Simulation summary

PBE+D3(BJ) predicts that monoclinic Pt3Te2Se4 (space group No. 12) has a formation energy of -0.37 eV per atom.
PBE predicts that O substituting for F in CaFCl (space group P4/nmm) (under +0.75% of biaxial strain in the (001) plane, 25% O) has a net spin moment of the cell of 1 μB and a largest spin moment on one atom of 0.478 μB.
revPBE predicts that the (110) surface of Co2GaAl (space group P4/mmm) (8.0 Å film) has a density of states within about 0.2 eV of the Fermi level of 0.711 states/eV per atom.
optB88-vdW gives a two-dimensional (2D) nanosheet of monoclinic ordered Sn0.5Ge0.5Se0.75Te0.25 (space group No. 6) (2-layer) a hole mass (harmonic mean over directions) of 0.177 m_e.
PBEsol predicts that a silicon substitutional on antimony (Si_Sb) (next to 1 Al and 3 In) in monoclinic ordered In0.4Al0.6Sb0.4As0.6 (space group No. 8) (1 in every 6 substituted) (remark: doubtful) has a substitution energy of 0.60 eV.
r2SCAN predicts that rhombohedral ZnGeSn2O6 (space group No. 146) has an electron effective mass of 1.10 electron masses.
rev-vdW-DF2 predicts that a two-dimensional (2D) nanosheet of monoclinic ordered Sn0.5Ge0.5Bi2Te4 (space group No. 12) (1-layer slab) has a mean distance to the nearest neighbour of 3.057 Å, a height between the outermost atoms of 11.22 Å, a lattice constant a of 4.374 Å and a lattice constant b of 7.590 Å.
Experimentally, YNbO4 (monoclinic fergusonite, C2/c) has a band gap of 4.55 eV (powder, UV-vis diffuse reflectance). HSE03 predicts that monoclinic yttrium niobium oxide YNbO4 (space group No. 13) has a calculated widest gap near the Fermi level of 4.622 eV and a calculated gap between filled and empty levels of 4.622 eV.
PW91 predicts that tetragonal titanium aluminum silicide Ti4AlSi3 (space group No. 139) has a density of states within about 0.4 eV of the Fermi level of 0.627 states/eV per atom.
In the lab, RbCl (Fm-3m) shows an electron affinity of 0.5 eV (film, photoelectric yield with synchrotron radiation). LDA gives the (001) surface of rock-salt RbCl (space group Fm-3m) (6.5 Å film) an electron affinity of 1.59 eV.
SevenNet-l3i5 (machine-learned potential) predicts that the (11-20) surface of NiAs-type ZrTe (space group P63/mmc) (3.7 Å film) has a surface energy of 0.75 J/m².
PBE+D3 gives a rhombohedral ordered AlP0.2As0.8(11-20) slab (space group No. 160) (slab thickness = 8.0 Å) an ionization energy of 5.53 eV.
HSE06@PBE gives monoclinic Cs3P2Br7Cl2 (space group No. 8) a calculated band gap of 2.50 eV.
PBE+D3(BJ) predicts that an alpha-LiAlO2(11-20) slab (slab thickness = 8.5 Å) has an ionization energy of 5.86 eV.
LAK predicts that an orthorhombic perovskite CdSnO3(001) slab (slab thickness = 11.1 Å) has an electron affinity of 5.79 eV.
PBE predicts that Li2ScNbS4 (space group P2/m) has a lattice constant a of 6.150 Å, a lattice constant b of 3.501 Å, a lattice constant c of 6.306 Å, a density of 3.424 g/cm³, a mean distance to the nearest neighbour of 2.551 Å and a mean distance from Nb to its 6 nearest neighbours of 2.533 Å.
HSE06 predicts that monoclinic ordered CsAg2Cl2I0.5Br0.5 (space group No. 6) has a calculated band gap of 3.43 eV.
PBEsol predicts that trigonal ordered Sn0.25Si0.5Ge0.25 (space group No. 156) has a volume of 24.1 Å³ per atom.
LDA predicts that the (100) surface of HfO2 (space group P42/nmc) (3.5 Å film) has an ionization energy of 6.34 eV.
PBE predicts that an orthorhombic intermetallic Ti2Pd3(001) slab (space group No. 63) (slab thickness = 6.8 Å) (remark: doubtful: the cells may differ in a second way, such as a distortion that only some of them made, so their differences needn't come from the stated change) has a work function of 4.02 eV.
PBE predicts that a two-dimensional (2D) nanosheet of ordered ZrNCl0.5Br0.5 has a lattice constant a of 3.647 Å and a height between the outermost atoms of 6.410 Å.
PBE+D3(BJ) gives a two-dimensional (2D) nanosheet of monoclinic ordered PtSe1.75Te0.25 (space group No. 8) (1-layer slab) a mean distance to the nearest neighbour of 2.531 Å, a height between the outermost atoms of 7.763 Å, a lattice constant a of 3.773 Å and a lattice constant b of 6.529 Å.
LDA predicts that Y2ScIn3AlGaN8 (space group Cm) (remark: doubtful: the cell and its end members may not have kept one structure) has an energy of mixing from Y3In3AlGaN8 and Sc3In3AlGaN8 in the Cm structure of 21.92 meV/atom.
In experiments on CuAlSe2 (I-42d), the bulk modulus is 84 GPa (chalcopyrite). r2SCAN predicts that chalcopyrite CuAlSe2 (space group No. 122) has a bulk modulus of 72 GPa.